Calculated properties

| Compound | Symmetry | System | Method | Remark | Result | measured |
|---|---|---|---|---|---|---|
| Ag2SnSe3 | Cm | neutral Se vacancy (next to 2 Ag and 2 Sn), 36 atoms/cell | HSE06 | - | calculated width of the largest electronic gap close to E_F 0.669 eV; calculated E_gap (HOMO-LUMO) 0.669 eV | undoped Ag2SnSe3 (phase not stated): band gap = 0.81 eV (293 K, photoelectric measurements) |
| Cs3HSe2O8 phase III | - | - | r2SCAN0 | - | calculated width of the largest electronic gap close to E_F 7.451 eV; calculated E_gap (HOMO-LUMO) 7.451 eV | - |
| Al2TaNbO8 | Cm | Zn-for-Al substitution (site 1 of 2), 1 of 8 replaced | HSE06 | - | calculated width of the largest electronic gap close to E_F 3.816 eV; calculated E_gap (HOMO-LUMO) 1.193 eV; M_tot per cell 1 μB; maximum local spin moment 0.415 μB | - |
| SrGeN2 | I-42d | neutral Ge-on-Sr antisite, 32-atom cell | LDA | - | calculated width of the largest electronic gap close to E_F 1.734 eV; calculated E_gap (HOMO-LUMO) 1.734 eV | - |
| K2Ca2PAs | P4mm | Ge-for-As substitution, 1 of 4 replaced | optB88-vdW | - | calculated width of the largest electronic gap close to E_F 0.910 eV; calculated E_gap (HOMO-LUMO) 0.000 eV | - |
| TlGeI3 | Pnma | neutral Ge vacancy, 40-atom cell | DD-r2SCANH | - | calculated width of the largest electronic gap close to E_F 1.998 eV; calculated E_gap (HOMO-LUMO) 0.749 eV | - |
| trirutile NiTa2O6 | - | - | B3LYP | - | calculated width of the largest electronic gap close to E_F 4.442 eV; calculated E_gap (HOMO-LUMO) 4.442 eV; maximum local spin moment 1.734 μB | ordered moment = 1.6 μB (for Ni, 1.5 K, neutron powder diffraction) |
| TaAt4 | C2/m | - | HSE06+D3 | - | calculated width of the largest electronic gap close to E_F 0.735 eV; calculated E_gap (HOMO-LUMO) 0.735 eV | - |
| pyrochlore In2Ge2O7 | - | Re-for-In substitution, 1 of 8 replaced | r2SCAN | doubtful | calculated width of the largest electronic gap close to E_F 2.076 eV | undoped In2Ge2O7 (C2/m): band gap = 4.43 eV |
| YAlO3 | Pnma | Ca-for-Y substitution, 1 of 8 replaced | HSE06 | - | calculated width of the largest electronic gap close to E_F 7.154 eV; calculated E_gap (HOMO-LUMO) 0.000 eV; M_tot per cell 1 μB; maximum local spin moment 0.165 μB | - |
| Ga2B3N5 | Cm | neutral N vacancy (site 2 of 5), 30 atoms/cell | optB86b-vdW | - | calculated width of the largest electronic gap close to E_F 1.520 eV; calculated E_gap (HOMO-LUMO) 0.016 eV | - |
| RbTlS | R3m | neutral interstitial H, 36 atoms/cell | r2SCAN+D3(BJ) | - | calculated width of the largest electronic gap close to E_F 1.585 eV; calculated E_gap (HOMO-LUMO) 0.203 eV | - |
| cubic InP | F-43m | Ni-for-In substitution, 1 of 16 replaced | DD-PBE0 | doubtful: the moment doesn't fit the electron count, so bands are partly filled on this k-mesh | calculated width of the largest electronic gap close to E_F 0.361 eV; calculated E_gap (HOMO-LUMO) 0.000 eV; M_tot per cell 0.750 μB; maximum local spin moment 0.584 μB | undoped InP (sphalerite, F-43m): band gap = 1.35 eV (at Γ) |
| HfPtS2Se2 | P3m1 | As-for-Se substitution (next to 3 Pt), 1 of 8 replaced | r2SCAN0 | - | calculated width of the largest electronic gap close to E_F 0.530 eV; calculated E_gap (HOMO-LUMO) 0.530 eV; M_tot per cell 1 μB; maximum local spin moment 0.254 μB | - |
| In2Si2O7 | Fd-3m | Li substituting for Si, 1 in 8 | HSE06 | doubtful: the cell isn't fully relaxed | calculated width of the largest electronic gap close to E_F 2.109 eV; calculated E_gap (HOMO-LUMO) 0.000 eV; M_tot per cell 3 μB; maximum local spin moment 0.525 μB | - |
| MgCd3Se4 | P3m1 | - | PBEsol | - | calculated width of the largest electronic gap close to E_F 0.868 eV; calculated E_gap (HOMO-LUMO) 0.868 eV | - |
| SrCaMnSe3 | Cmcm | - | HSE06 | not the ground state | calculated width of the largest electronic gap close to E_F 2.163 eV; calculated E_gap (HOMO-LUMO) 2.163 eV; maximum local spin moment 4.430 μB | - |
| Mg2CdZn3S6 | Cm | neutral Zn vacancy (site 1 of 3), 48 atoms/cell | PBEsol | doubtful: it relaxed to a cell whose proportions differ from the given one's by over 8% | calculated width of the largest electronic gap close to E_F 2.147 eV; calculated E_gap (HOMO-LUMO) 0.000 eV | - |
| Ag6SiSO8 | I41/amd | Hg-for-Ag substitution (5-fold site), 1 of 12 replaced | HSE06 | - | calculated width of the largest electronic gap close to E_F 0.521 eV; calculated E_gap (HOMO-LUMO) 0.000 eV | - |
| RbNaMg2P2 | P4mm | As-for-P substitution (site 2 of 2), 6.25% As doping | HSE06 | - | calculated width of the largest electronic gap close to E_F 1.874 eV; calculated E_gap (HOMO-LUMO) 1.874 eV | - |
| Pb3SnS3Se | R3m | neutral S-on-Se antisite defect, 32 atoms/cell | HSE06 | doubtful: the cells may differ in a second way, such as a distortion that only some of them made, so their differences needn't come from the stated change | calculated width of the largest electronic gap close to E_F 0.641 eV; calculated E_gap (HOMO-LUMO) 0.641 eV | - |
| Pb6S5Te | P-3m1 | Bi-for-S substitution (site 2 of 3), 1 of 15 replaced | PBEsol0 | - | calculated width of the largest electronic gap close to E_F 0.584 eV; calculated E_gap (HOMO-LUMO) 0.000 eV | - |
| Al3AsSb2 | I-4m2 | - | HSE06 | - | calculated width of the largest electronic gap close to E_F 1.659 eV; calculated E_gap (HOMO-LUMO) 1.659 eV | - |
| SnGeSi2O8 | P-4 | neutral Ge-on-Si antisite defect, 24 atoms/cell | HSE06 | - | calculated width of the largest electronic gap close to E_F 5.522 eV; calculated E_gap (HOMO-LUMO) 5.522 eV | - |